DFT results

When CdSnAsSb (space group R3m) is calculated with GGA-PBEsol (remark: metallic, and in good metals electrons carry most of the heat; the lattice part leaves out scattering by electrons, so may be too high), the minimum optical phonon frequency ω_min at the Γ point (imaginary modes negative) is 35.17 cm^-1, the mean κ_lat (T = 300 K) is 5.682 W/m·K, the phonon thermal conductivity perpendicular to the c-axis at 300 K is 6.808 W/m·K, the phonon thermal conductivity along the c-axis at 300 K is 3.430 W/m·K and the average lattice thermal conductivity of the isotopically pure crystal at 300 K is 5.763 W/m·K.
When the lithium copper scandium selenide LiCuSc2Se4 (space group I-42m) is calculated with HSE06, the minimum optical phonon frequency ω_min at the Γ point (imaginary modes negative) is 60.24 cm^-1.
We ran GGA-PBEsol on Hg2As3Br (space group C2/c) and found that its minimum optical phonon frequency ω_min at the Γ point (imaginary modes negative) is 25.59 cm^-1, its mean κ_lat (T = 300 K) is 0.653 W/m·K and its average lattice thermal conductivity of the isotopically pure crystal at 300 K is 0.653 W/m·K.
When half-Heusler ScPdSb (space group F-43m) is calculated with HSE06, the minimum optical phonon frequency ω_min at the Γ point (imaginary modes negative) is 172.2 cm^-1.
When the scandium niobium oxide Sc5Nb2O12 (space group C2/m) ((100)-plane biaxial strain: -1.5%) is calculated with GGA-PBEsol, the minimum optical phonon frequency ω_min at the Γ point (imaginary modes negative) is 84.80 cm^-1.
We ran GFN1-xTB (tight binding) on platinum(II) sulfide (space group P4_2/m) ((001)-plane biaxial strain: -1.5%) and found that its minimum optical phonon frequency ω_min at the Γ point (imaginary modes negative) is 54.05 cm^-1.
We ran GGA-PBEsol on ceria (cerium dioxide) (+4.5% [001]/[110] shear strain) and found that its minimum optical phonon frequency ω_min at the Γ point (imaginary modes negative) is 269.5 cm^-1, its mean high-frequency relative permittivity is 7.781 and its orientationally averaged refractive index in the long-wavelength limit is 2.789. When unstrained CeO2 (Fm-3m) is measured, the electronic permittivity is 5.31 (single crystal, transmissivity and reflectivity). When unstrained CeO2 (cubic, Fm-3m) is measured, the refractive index is 2.2 (at 5000 nm).
When the cesium copper sulfide CsCu3S2 (space group P-3m1) is calculated with r²SCAN, the minimum optical phonon frequency ω_min at the Γ point (imaginary modes negative) is 62.86 cm^-1, the mean κ_lat (T = 300 K) is 1.418 W/m·K, the phonon thermal conductivity perpendicular to the c-axis at 300 K is 1.601 W/m·K, the phonon thermal conductivity along the c-axis at 300 K is 1.051 W/m·K and the average lattice thermal conductivity of the isotopically pure crystal at 300 K is 1.421 W/m·K.
When YGaCO (space group R-3m) (under uniaxial strain of -1.5% in the [1-100] direction) is calculated with r²SCAN, the minimum optical phonon frequency ω_min at the Γ point (imaginary modes negative) is 91.39 cm^-1, the mean high-frequency relative permittivity is 7.492 and the orientationally averaged refractive index in the long-wavelength limit is 2.737.
When intermetallic Sr5CaAg4Li2 (space group C2/m) is calculated with PET-OMat-S (machine-learned potential), the minimum optical phonon frequency ω_min at the Γ point (imaginary modes negative) is 28.61 cm^-1.
When the tantalum niobium titanium carbide Ta2NbTi3C3 (space group P3m1) is calculated with PET-OMat-S (machine-learned potential), the minimum optical phonon frequency ω_min at the Γ point (imaginary modes negative) is 42.54 cm^-1.
When the manganese aluminum silicide Mn4Al3Si (space group P4/mmm) (ε_biax = +2.25% in the (001) plane, all other strains zero) is calculated with GGA-PBEsol, the minimum optical phonon frequency ω_min at the Γ point (imaginary modes negative) is 117.4 cm^-1.